Calculated properties

crystal; symmetry; system; theory; remark; result; measured
rhombohedral BiSbSeTe2; R3m; -; RPBE+D3; -; theoretical band gap 0.48 eV; -
tetragonal ordered W0.25Mo0.75; P4/mmm; substitutional Nb on the W site (Nb_W), under +1.5% of biaxial strain in the (001) plane, 25% Nb; DFT (PBEsol); -; "lattice constant a 3.181 Å; lattice constant c 6.239 Å; mean distance from the doped site to its 8 nearest neighbours 2.751 Å; change in volume per atom 0.360 %"; -
Sb2SeTe2; R3m; sheet, 1 layer; r2SCAN+D3(BJ); -; theoretical smallest direct gap 0.974 eV; bulk Sb2SeTe2 (R-3m): band gap = 0.34 eV (296 K, optical transmission)
cubic RuRhAgAl(110) slab; F-43m; 8.7 Å film; PW91; doubtful: it includes the strain energy of another functional's geometry; surface energy 1.47 J/m²; -
zinc-blende AlP(110) slab; F-43m; 5.8 Å film; DFT (LDA); -; theoretical smallest direct gap 0.493 eV; bulk AlP (F-43m): smallest direct gap = 3.62 eV
orthorhombic SnSe; Pnma; -; DFT (LDA); -; theoretical smallest direct gap 0.614 eV; smallest direct gap = 1.2 eV (orthorhombic, 300 K)
Si5CGe4; Imm2; (100) surface, 5.6 Å film; DFT (PBEsol); -; work function 4.71 eV; -
trigonal Nb2WCN2(11-20) slab; P3m1; 5.9 Å film; DFT (PBE); -; surface energy 2.99 J/m²; -